Simulation summary

[GFN1-xTB (tight binding)] hexagonal tungsten disulfide (WS2) (P63/mmc, #194), Te substituting for S, 1 in 16: theoretical maximum bandgap in the neighbourhood of the Fermi energy = 1.561 eV, theoretical ε(lowest unoccupied) − ε(highest occupied) = 1.561 eV [observed: undoped WS2 (P63/mmc): band gap = 1.4 eV (bulk, indirect)]
[HSE06@PBE] fergusonite yttrium niobate (C2/c, #15), N substituting for O (4-fold site), 6.25% N: theoretical maximum bandgap in the neighbourhood of the Fermi energy = 2.854 eV, theoretical ε(lowest unoccupied) − ε(highest occupied) = 1.976 eV, M_tot per cell = 1 μB, highest spin moment of any atom = 0.239 μB [observed: undoped YNbO4 (C2/c): band gap = 4.1 eV (powder, absorption edge and luminescence excitation)]
[SCAN] rhombohedral Ti2Si3C5 (R3m, #160), N substituting for C (site 3 of 5), 6.67% N: theoretical maximum bandgap in the neighbourhood of the Fermi energy = 0.954 eV, theoretical ε(lowest unoccupied) − ε(highest occupied) = 0.000 eV
[GGA-PBE] tetragonal ordered Al0.5Ga0.5As (I-4m2, #119), Te substituting for As (next to 2 Al and 2 Ga), 1 in 16: theoretical maximum bandgap in the neighbourhood of the Fermi energy = 0.751 eV, theoretical ε(lowest unoccupied) − ε(highest occupied) = 0.000 eV
[PBE+D3(BJ)] Ga4TeSe3 (P3m1): theoretical maximum bandgap in the neighbourhood of the Fermi energy = 0.468 eV, theoretical ε(lowest unoccupied) − ε(highest occupied) = 0.468 eV
[r²SCANh] tetragonal LaScNb2O8 (I-4, #82): theoretical maximum bandgap in the neighbourhood of the Fermi energy = 4.749 eV, theoretical ε(lowest unoccupied) − ε(highest occupied) = 4.749 eV
[HSE06@PBE] RbMgBO3 (P63/mmc): theoretical maximum bandgap in the neighbourhood of the Fermi energy = 6.070 eV, theoretical ε(lowest unoccupied) − ε(highest occupied) = 6.070 eV
[GGA-PBE] LaCuOS (Cmme), Mg substituting for Cu, under +0.5% of biaxial strain in the (110) plane, 12.5% Mg: theoretical maximum bandgap in the neighbourhood of the Fermi energy = 1.809 eV, theoretical ε(lowest unoccupied) − ε(highest occupied) = 0.000 eV [observed: LaCuOS (1111): band gap = 3.1 eV (p-type)]
[PBE+D3(BJ)] LiAgCl2 (R3m), Mg substituting for Ag, 14.3% Mg: theoretical maximum bandgap in the neighbourhood of the Fermi energy = 2.207 eV, theoretical ε(lowest unoccupied) − ε(highest occupied) = 0.000 eV
[GGA-PBE] defect chalcopyrite zinc indium selenide, under -1% of biaxial strain in the (001) plane: theoretical maximum bandgap in the neighbourhood of the Fermi energy = 0.958 eV, theoretical ε(lowest unoccupied) − ε(highest occupied) = 0.958 eV [observed: unstrained ZnIn2Se4 (defect chalcopyrite, I-4): band gap = 1.82 eV (photoelectric)]
[r²SCAN+rVV10] trigonal GeSi2 (P3m1, #156): theoretical maximum bandgap in the neighbourhood of the Fermi energy = 0.608 eV, theoretical ε(lowest unoccupied) − ε(highest occupied) = 0.608 eV
[WC] orthorhombic InGaAlAs3 (Imm2, #44), neutral Al-site vacancy, 30-atom cell: theoretical maximum bandgap in the neighbourhood of the Fermi energy = 0.425 eV, theoretical ε(lowest unoccupied) − ε(highest occupied) = 0.000 eV
[HSE06@PBE] Cs2LiCl3 (P21/m): theoretical maximum bandgap in the neighbourhood of the Fermi energy = 6.401 eV, theoretical ε(lowest unoccupied) − ε(highest occupied) = 6.401 eV
[optB88-vdW] β-silicon nitride: theoretical maximum bandgap in the neighbourhood of the Fermi energy = 4.314 eV, theoretical ε(lowest unoccupied) − ε(highest occupied) = 4.314 eV [observed: Si3N4 (amorphous): band gap = 5.0 eV (approximate value)]
[mBJ] monoclinic ordered AlP0.5As0.5 (Cm, #8), Cd substituting for Al (site 5 of 6), 5.56% Cd: theoretical maximum bandgap in the neighbourhood of the Fermi energy = 1.900 eV, theoretical ε(lowest unoccupied) − ε(highest occupied) = 0.000 eV
[GGA-PBE] orthorhombic ordered Sc0.875Al0.125N (Cmmm, #65), neutral Sc-site vacancy (site 2 of 3), 32-atom cell (remark: doubtful: the moment doesn't fit the electron count, so bands are partly filled on this k-mesh): theoretical maximum bandgap in the neighbourhood of the Fermi energy = 0.399 eV, theoretical ε(lowest unoccupied) − ε(highest occupied) = 0.000 eV
[HSE06@PBE] SbAsF6 (Pm), Si substituting for As, 1 in 4: theoretical maximum bandgap in the neighbourhood of the Fermi energy = 3.165 eV, theoretical ε(lowest unoccupied) − ε(highest occupied) = 3.165 eV, M_tot per cell = 1 μB, highest spin moment of any atom = 0.349 μB
[HSE06@PBE] orthorhombic ordered InBr0.5I0.5 (Amm2, #38), Cl substituting for Br, 1 in 6: theoretical maximum bandgap in the neighbourhood of the Fermi energy = 1.704 eV, theoretical ε(lowest unoccupied) − ε(highest occupied) = 1.704 eV
[vdW-DF] orthorhombic AlGa2N3 (Cmc21, #36): theoretical maximum bandgap in the neighbourhood of the Fermi energy = 2.989 eV, theoretical ε(lowest unoccupied) − ε(highest occupied) = 2.989 eV [observed: AlGa2N3 (alloy, P63mc): band gap = 4.09 eV (film, photoluminescence peak)]
[PW91] HfSSe, P substituting for S in a sheet, 14.3% P (remark: doubtful: the moment doesn't fit the electron count, so bands are partly filled on this k-mesh): theoretical maximum bandgap in the neighbourhood of the Fermi energy = 0.745 eV, theoretical ε(lowest unoccupied) − ε(highest occupied) = 0.000 eV
[HSE06] orthorhombic ordered Hf0.25Zr0.75O2 (Amm2, #38), neutral Zr self-interstitial, 24-atom cell: theoretical maximum bandgap in the neighbourhood of the Fermi energy = 2.745 eV, theoretical ε(lowest unoccupied) − ε(highest occupied) = 1.770 eV
[GGA-PBE] MnSiO4 (Cmmm), neutral O vacancy (next to 1 Mn and 2 Si), 36-atom cell (remark: doubtful: the moment doesn't fit the electron count, so bands are partly filled on this k-mesh): theoretical maximum bandgap in the neighbourhood of the Fermi energy = 0.552 eV, theoretical ε(lowest unoccupied) − ε(highest occupied) = 0.000 eV
[HSE06@PBE] monoclinic ordered Si0.5Ge0.5 (C2/m, #12): theoretical maximum bandgap in the neighbourhood of the Fermi energy = 1.052 eV, theoretical ε(lowest unoccupied) − ε(highest occupied) = 1.052 eV [observed: Si0.5Ge0.5 (alloy, amorphous): optical gap = 1.43 eV (film, hydrogenated a-Si,Ge:H, about 50 at.% Ge, magnetron sputtered, Tauc plot)]
[r²SCAN0] rhombohedral ordered Ga1.5Al0.5O3 (R3, #146): theoretical maximum bandgap in the neighbourhood of the Fermi energy = 6.520 eV, theoretical ε(lowest unoccupied) − ε(highest occupied) = 6.520 eV [observed: Ga1.5Al0.5O3 (alloy, monoclinic beta, C2/m): band gap = 5.15 eV (film, XPS energy loss onset)]
[PBE0@PBE] trigonal InGa3Al2N6 (P3m1, #156): theoretical maximum bandgap in the neighbourhood of the Fermi energy = 2.985 eV, theoretical ε(lowest unoccupied) − ε(highest occupied) = 2.985 eV
[GGA-PBE] rutile hafnia: theoretical maximum bandgap in the neighbourhood of the Fermi energy = 3.856 eV, theoretical ε(lowest unoccupied) − ε(highest occupied) = 3.856 eV [observed: HfO2 (phase not stated): band gap = 5.78 eV]
[HSE06] GeSi2N4 (Pm): theoretical maximum bandgap in the neighbourhood of the Fermi energy = 5.478 eV, theoretical ε(lowest unoccupied) − ε(highest occupied) = 5.478 eV
[r²SCAN] trigonal Zn3SeTe2 (P3m1, #156): theoretical maximum bandgap in the neighbourhood of the Fermi energy = 1.094 eV, theoretical ε(lowest unoccupied) − ε(highest occupied) = 1.094 eV
[GGA-PBE] MgCd2ZnO4 (Pm), neutral O vacancy (next to 3 Cd and 1 Mg), 32-atom cell: theoretical maximum bandgap in the neighbourhood of the Fermi energy = 1.431 eV, theoretical ε(lowest unoccupied) − ε(highest occupied) = 1.431 eV
[GGA-PBE] hexagonal lithium iodate: theoretical maximum bandgap in the neighbourhood of the Fermi energy = 3.625 eV, theoretical ε(lowest unoccupied) − ε(highest occupied) = 3.625 eV [observed: band gap = 4.37 eV (298 K)]
[PBEsol+D3] orthorhombic lithium metasilicate (Li2SiO3) (Cmc21, #36), neutral Li-on-Si antisite defect, 48-atom cell: theoretical maximum bandgap in the neighbourhood of the Fermi energy = 4.057 eV, theoretical ε(lowest unoccupied) − ε(highest occupied) = 0.226 eV
[PBE0] rutile-type ZrO2 (P42/mnm): theoretical maximum bandgap in the neighbourhood of the Fermi energy = 5.972 eV, theoretical ε(lowest unoccupied) − ε(highest occupied) = 5.972 eV [observed: ZrO2 (P21/c): band gap = 5.5 eV]